Calculated properties

KLiZnGeP4 [I-4] | r2SCAN | net moment: 0.00 μB per atom
Sr23HgSi8O40 [P2] | a fit to the RPA's screening (on r2SCAN's bands) | inverse range of the screening: 1.39 Å⁻¹
cesium stannate [Cmcm], native O interstitial (O(i)) | r2SCAN | binding energy of one added O atom: -0.34 eV | volume that one added O atom takes up: 11.7 Å³ | change of the cell's net moment with one O atom added: 0.00 μB
Ba4Sr2C9 [C2/m] | r2SCAN+rVV10 | bulk modulus: 60 GPa
B8SbAs7 [F-43m], interstitial H | r2SCAN, against HSE06's band edges | defect's donor level, below the conduction-band bottom: 1.22 eV | defect's acceptor level, above the valence-band top: 0.89 eV | defect's deepest level, from the nearer band edge: 0.78 eV | formation energy of interstitial H⁺ at the valence-band top: 2.29 eV
V4Mo3Tc (0 0 1) [Pmmm] | r2SCAN | surface energy: 2.86 J/m²
CdSb2O6 (1 1 0) [P42/mnm] | r2SCAN | surface energy: 1.09 J/m²
HfTi4N (3 1 0) [C2/c] | r2SCAN | surface energy: 2.34 J/m²
KCu3S2 [P-3m1] | r2SCAN | volume: 23.3 Å³ per atom [experiment: KCu3S2 (C2/m): volume = 18.23 Å³/atom (diffraction)]
Fe2NiPt2Al [P2/m] | r2SCAN | shear modulus: 92 GPa | Young's modulus: 238 GPa
Ba2V2O5 [P4/mmm] | r2SCAN | net moment: 0.00 μB per atom
NaBa2LaPt2Zn2C12 [P-3m1] | r2SCAN+rVV10 | shear modulus: 59 GPa | Young's modulus: 150 GPa
Zr11TiGe2N4Te2 [Pmm2] | r2SCAN | density: 7.24 g/cm³ | energy above competing phases: 41 meV/atom | cohesive energy: 6.18 eV/atom | states at Fermi level: 0.34 per eV per atom
InGa2AlO6 [Pna21] | r2SCAN+rVV10 | bulk modulus: 169 GPa
Ti4VC2N3 [C2/m] | r2SCAN | largest atomic moment: 1.19 μB | magnetisation: 0.00 T | size of the spin polarisation at Fermi level: 0.00 % | lead of parallel spins over the best other order: -63 meV per magnetic atom
AgBi2Te4 [R-3m], (10-17) surface | LDA | surface energy: 0.35 J/m²
L-antimony(III) oxyfluoride | an optimally tuned hybrid (PBE-based) | tuned share of exact exchange at short range: 42.3 % | spread of the Wannier function that it's tuned on: 1.61 Å²
MgSc2HfTe6 [C2/m] | r2SCAN+rVV10 | net moment: 0.00 μB per atom
YBiO3 [R3c] | DD-r2SCANH with spin-orbit coupling | calculated band gap: 4.50 eV [experiment: YBiO3 (defective fluorite-type cubic, Fm-3m): smallest direct gap = 3.6 eV (film, spectroscopic ellipsometry and optical transmission)]
Hf5Te4 [I4/m] | r2SCAN | volume: 24.2 Å³ per atom
KLiMnAs2O6 [P21] | harmonic phonons (r2SCAN+U, with PBEsol+U's Born charges) | lowest optical phonon at Γ (negative if imaginary) by r2SCAN+U: 55 cm⁻¹ | highest phonon at Γ without the LO shift by r2SCAN+U: 877 cm⁻¹ | lowest phonon among the waves that double the cell (negative if imaginary) by r2SCAN+U: 34 cm⁻¹ | most imaginary phonon (negative, or 0 if there is none) by r2SCAN+U: 0 cm⁻¹ | top of the phonon spectrum by r2SCAN+U: 900 cm⁻¹ | mean phonon frequency by r2SCAN+U: 348 cm⁻¹
YIrO4 [P21/c], neutral O vacancy defect (Vac(O)) | r2SCAN | change of the net moment by a vacancy: 1.86 μB
Ca10Sb2Te7 [I-4m2] | r2SCAN+rVV10 | energy of formation: -1.70 eV per atom
W2Re3 [P42/mnm] | r2SCAN | shear modulus: 141 GPa | Young's modulus: 373 GPa